crystal & space group & system & functional & theoretical band gap [eV] & lab value \\
\hline
AlNbO$_{4}$ & P$\bar{4}$m2, #115 & at the lattice parameters of ScNbO$_{4}$ & HSE03 & 2.76 & - \\
C$_{3}$Ru$_{2}$ & P6$_{3}$/mmc, #194 & at the lattice parameters of Ru$_{2}$B$_{3}$ & DFT-PBE & 0.00 & - \\
HfNiSi & F-43m & +2.25% uniaxial strain along [001] & DFT-PBE & 0.66 & - \\
B3 AlAs & - & - & DFT-r2SCAN & 1.82 & band gap = 2.16 eV (approximate) \\
O$_{6}$Pb$_{2}$TiZr & I4/m, #87 & - & DFT-HSE06 & 3.38 & - \\
GaIn$_{3}$S$_{6}$ & R3, #146 & - & HSE06@PBE & 1.03 & - \\
cubic AlLaO$_{3}$ & - & uniaxially strained by -4.5% along [111], zero transverse strain & DFT-PBEsol & 3.25 & unstrained AlLaO3 (amorphous): band gap = 5.6 eV \\
tetragonal BaO$_{3}$Ti & - & at the lattice parameters of PbTiO$_{3}$ & DFT-PBEsol & 1.82 & BaO3Ti (P4mm): band gap = 3.3 eV (n-type) \\
Cl$_{2}$Pb & P4$_{2}$/mnm, #136 & at the lattice parameters of CaCl$_{2}$ & DFT-r2SCAN & 3.00 & unstrained Cl2Pb (orthorhombic, Pnma): band gap = 4.86 eV (5 K, from n=1 and n=2 excitons, assumed hydrogenic, exciton series) \\
AlGaO$_{6}$Sc$_{2}$ & P$\bar{6}$m2, #187 & -0.8% axial strain in the [0001] direction & DFT-HSE06 & 5.05 & - \\
Ga2PAs & Cm & - & HSE06@PBE & 1.68 & Ga2PAs (alloy, F-43m): band gap = 2.0 eV (300 K) \\
Br$_{3}$I$_{3}$K$_{2}$Se & R3m, #160 & - & DFT-PBE & 0.93 & - \\